Simulation summary

Calculations on CaLa2SnO6 [R-3] (at 3 gigapascals) with PBEsol (remark: without LO-TO splitting) yield a highest optical phonon frequency at Γ of 652 cm⁻¹.
With PET-OMAD-S (machine-learned potential), we obtain for D022-TiGa3 a softest optical mode frequency at q = 0 (negative if unstable) of 113.1 cm⁻¹.
With PBE, we obtain for GaAlNP [Pmm2] (ε_biax = -1% in the (001) plane) an E(ε) − E(0) of 1.730 meV per atom and a direction-averaged in-plane stress σip (positive for tension) of -1.750 GPa.
With SevenNet-l3i5 (machine-learned potential), we obtain for siderite (FeCO3) [R-3c] (+0.8% biaxial strain in the (0001) plane) an E(ε) − E(0) of 0.900 meV per atom and a direction-averaged in-plane stress σip (positive for tension) of 1.766 GPa.
With HSE06@PBE, we obtain for GeZrO4 [P2_1/m] (under uniaxial strain of -2% in the [010] direction) a calculated band gap of 5.4 eV.
With PBE, we obtain for half-Heusler NiMnSb [F-43m] (remark: without LO-TO splitting) a highest optical phonon frequency at Γ of 227 cm⁻¹.
With vdW-DF-C09, we obtain for SnPbO2 [Cmc2_1] (ε_biax = +4.5% in the (001) plane) an electron effective mass m* of 0.23 m_e.
Calculations on hafnium titanate [Pmmm] (under uniaxial strain of +1.5% in the [010] direction) with PBE yield a calculated smallest valence-to-conduction band gap at the same k-point of 1.868 eV.
With revPBE, we obtain for lanthanum lutetium oxide [P3m1] (remark: doubtful) an electron effective mass m* of 1.79 m_e.
With PBEsol, we obtain for a sheet of Bi2SeTe2 (-2% uniaxial strain in its plane, at right angles to a shortest lattice vector) (remark: doubtful) an ionisation energy of 5.9 eV.
Calculations on an ultrathin sheet of gallium telluride (biaxially strained in plane by -2.4%) with PBEsol yield an E(ε) − E(0) of 10.80 meV per atom and an average in-plane stress σ2D (+ tensile, − compressive) of -2.047 N/m.
With TPSS, we obtain for HfTaPd2Si4 [Pm] an electronic density of states near the Fermi level (within about 0.2 eV) of 0.314 states/eV per atom.
Calculations on CdPbO2 [P4mm] with HSE06@PBE yield a calculated band gap of 2.5 eV.
With MACE-MPA-0 (machine-learned potential), we obtain for yttrium arsenide [Fm-3m] (keeping the LaAs lattice) (remark: without LO-TO splitting) a highest optical phonon frequency at Γ of 87 cm⁻¹.
With PBE+D3(BJ), we obtain for CdSnS2 [R3m] (under uniaxial strain of -1.5% in the [1-100] direction) a lattice parameter along the a axis of 4.025 Å, a c-axis lattice parameter of 22.64 Å, a calculated density of 4.581 g/cm^3, a ⟨dNN⟩ of 2.537 Å, a minimum distance from Cd to its nearest neighbors of 2.449 Å and a d_max from Cd to its first coordination shell of 2.451 Å.
With SCAN, we obtain for RhHgPb4 [I422] (under uniaxial strain of -0.75% in the [100] direction) an electronic density of states near the Fermi level (within about 0.2 eV) of 0.553 states/eV per atom.
With PBE+U, we obtain for VNO5 [P4/n] a V/N of 13 Å^3/atom.
Calculations on lead bromide [Cmce] with rev-vdW-DF2 (remark: doubtful: a label or description may not fit the structure that was computed) yield a d_max from Pb to its first coordination shell of 3.060 Å.
Calculations on lithium niobate [R-3c] (at 16 gigapascals) with r2SCAN yield a calculated band gap of 3.2 eV. Measurements on LiNbO3 (R3c) at ambient pressure find a band gap of 4.0 eV (approximate value).
Calculations on ScNb2 [P6_3/mmc] with PBEsol yield a calculated density of 6.841 g/cm^3, a ⟨dNN⟩ of 2.783 Å, a lattice parameter along the a axis of 4.805 Å, a c-axis lattice parameter of 5.604 Å and a mean distance d_avg of the 11 nearest atoms from the Sc site of 2.961 Å.
Calculations on anatase titanium dioxide (ε_biax = +2.4% in the (001) plane) with PBE yield a V/N of 12 Å^3/atom. Experiment gives unstrained TiO2 (I41/amd) a volume of 11.35 Å³/atom (298 K, diffraction).
Calculations on MnFePtNi [P3m1] with PBEsol (remark: doubtful) yield a formation energy of 0.0 eV atom⁻¹.
With r2SCAN, we obtain for HfZrTi2O8 [Cm] (-3% uniaxial strain along [010]) a V/N of 13 Å^3/atom.
With GLLB-SC, we obtain for MgCd2ZnTe4 [Cm] (-2% biaxial strain in the (001) plane) a calculated smallest valence-to-conduction band gap at the same k-point of 1.883 eV.
With GFN1-xTB (tight binding), we obtain for Al5P4As [Imm2] a bulk modulus B of 69 GPa.
Calculations on Pd2GeSi [Pmn2_1] (ε_biax = +0.75% in the (001) plane) with LDA yield a calculated band gap of 0.0 eV.
With B3LYP, we obtain for Hf2SSe3 [P3m1] a calculated smallest valence-to-conduction band gap at the same k-point of 2.424 eV. Experimentally, Hf2SSe3 (alloy, P-3m1) has a band gap of 1.35 eV (300 K, optical absorption edge).
Calculations on CaCu5-type lanthanum pentanickel [P6/mmm] with CHGNet 0.3.0 (machine-learned potential) yield a V/N of 14 Å^3/atom. In the lab, LaNi5 (P6/mmm) shows a volume of 14.42 Å³/atom (diffraction).
Calculations on Ga2AlAs3 [Imm2] (-2% biaxial strain in the (001) plane) with revPBE yield a hole conductivity effective mass (directional harmonic mean) of 0.152 m_e.
With GFN1-xTB (tight binding), we obtain for 2H-gallium arsenide (ε_biax = +1.2% in the (0001) plane) an E(ε) − E(0) of 2.603 meV per atom and a direction-averaged in-plane stress σip (positive for tension) of 1.417 GPa.
With HSE06@PBE, we obtain for B1 potassium fluoride a calculated smallest valence-to-conduction band gap at the same k-point of 8.415 eV. Experimentally, it has a band gap of 10.8 eV.
With rSCAN, we obtain for ZrOSe [F-43m] a V/N of 18 Å^3/atom.